{"formula": "Hf-Au-Ga compound HfAuGa", "sg": "F-43m, no. 216", "xc": "HSE06", "calculated band gap [eV]": 0.82}
{"formula": "WSI", "sg": "F-43m", "xc": "HSE06", "calculated band gap [eV]": 1.90}
{"formula": "La2NpN4 (lanthanum neptunium nitride)", "sg": "Pbam, no. 55", "xc": "HSE06", "calculated band gap [eV]": 2.06}
{"formula": "LaAs3S6", "sg": "P21/m", "xc": "HSE06", "calculated band gap [eV]": 1.39}
{"formula": "cubic barium yttrium tantalate", "xc": "GW (G₀W₀@r2SCAN)", "calculated band gap [eV]": 5.53, "lab value": "band gap 4.6 eV (powder, diffuse reflectance)"}
{"formula": "Ba2Y2O5", "sg": "C2/m", "xc": "HSE06", "calculated band gap [eV]": 4.35}
{"formula": "BaMg3Ge2 (barium magnesium germanide)", "sg": "C2/m, no. 12", "xc": "HSE06", "calculated band gap [eV]": 0.00}
{"formula": "UNF", "sg": "P4/nmm, no. 129", "xc": "HSE06", "calculated band gap [eV]": 2.44}